Compound  Space group  Method  Formation energy [eV per atom]  experiment
GaAsO4  C2221  r²SCAN+rVV10  -1.7  GaAsO4 (P3121): formation enthalpy -240.6 kcal/mol (298 K)
Li3FeCr2O6  C2/m  r²SCAN+U  -2.2  -
NaMgF3  Pnma  DFT (r2SCAN)  -3.5  formation enthalpy -1702 kJ/mol, or -3.527 eV/atom (powder, 298 K, precipitation calorimetry)
Ba2ZnAs2  Ibam, no. 72  r²SCAN+rVV10  -1.2  -